Computed values

Mn5Co (space group Amm2, #38) was studied in LDA, where its volume equals 10 Å³/atom.
Cs2TlBiCl6 (space group Fm-3m, #225) was studied in vdW-DF2, where its volume equals 38 Å³/atom.
NaScBi2O6 (space group R3, #146) was studied in PBEsol, where its volume equals 14 Å³/atom.
Within PBEsol, Cd2SnGeAs4 (space group I-42m) is found to have a volume of 26 Å³/atom.
Sr4PbTe5 (space group I4/mmm, #139) was studied in SevenNet-l3i5 (machine-learned potential), where its volume equals 38 Å³/atom.
B2 IrAl (space group Pm-3m) (+0.75% biaxial strain in the (111) plane) was studied in HSE06, where its volume equals 13 Å³/atom.
niobium disulfide (space group R-3m, #166) was studied in r²SCAN+D3(BJ), where its volume equals 20 Å³/atom.
Within SevenNet-0 (machine-learned potential), tantalum dioxide (space group P2_1/c, #14) is found to have a volume of 12 Å³/atom. In experiments on TaO2 (I41/a), the volume is 11.31 Å³/atom (diffraction).
ZnMoN2 (space group P-3m1) was studied in PBEsol, where its volume equals 10 Å³/atom.
Within rVV10, SnWSSe3 (space group Pm, #6) is found to have a volume of 25 Å³/atom.
Within HSE06, Ca2HgO3 (space group Immm, #71) is found to have a volume of 14 Å³/atom.
Within PBEsol, TaNb2Ni2Al7 (space group Cm) (+3% uniaxial strain along [010]) is found to have a volume of 15 Å³/atom.
Au5Zn4Sn (space group P4/mmm) was studied in r2SCAN, where its volume equals 17 Å³/atom.
C10H24Cu2N4O8 (space group P-1, #2) (at 8 GPa) was studied in CHGNet 0.3.0+D3(BJ) (machine-learned potential) (remark: not the ground state), where its volume equals 6 Å³/atom. In the lab, C10H24Cu2N4O8 (P-1) at ambient pressure shows a volume of 8.57 Å³/atom (123 K, diffraction).
chalcopyrite magnesium germanium phosphide (at 3 GPa) was studied in r2SCAN, where its volume equals 21 Å³/atom.
In3Ga4Sb3As4 (space group R3m, #160) was studied in SevenNet-0 (machine-learned potential), where its volume equals 29 Å³/atom.
Ni4GeSi3 (space group P4mm, #99) was studied in MACE-MPA-0 (machine-learned potential), where its volume equals 12 Å³/atom.
Within HSE06, In3N2As (space group I-4m2, #119) is found to have a volume of 19 Å³/atom.
Within r²SCAN+rVV10, RuFeCoGa (space group F-43m) is found to have a volume of 12 Å³/atom.
InGa4PAs4 (space group R3m, #160) (at 4 GPa) was studied in PBEsol, where its volume equals 22 Å³/atom.
Within LDA, C28H16N2 (space group C2/c) is found to have a volume of 9 Å³/atom. As measured, it has a volume of 10.38 Å³/atom (190 K, diffraction).
MnPd11 (space group Immm, #71) was studied in PET-OMat-S (machine-learned potential) (remark: not the ground state), where its volume equals 15 Å³/atom.
Co4Ni4N (space group I4/mmm, #139) (+3.6% uniaxial strain along [001]) was studied in SevenNet-l3i5 (machine-learned potential), where its volume equals 11 Å³/atom.
Within PET-OMat-S (machine-learned potential), Ti2Ni7 (space group Fmmm, #69) is found to have a volume of 12 Å³/atom.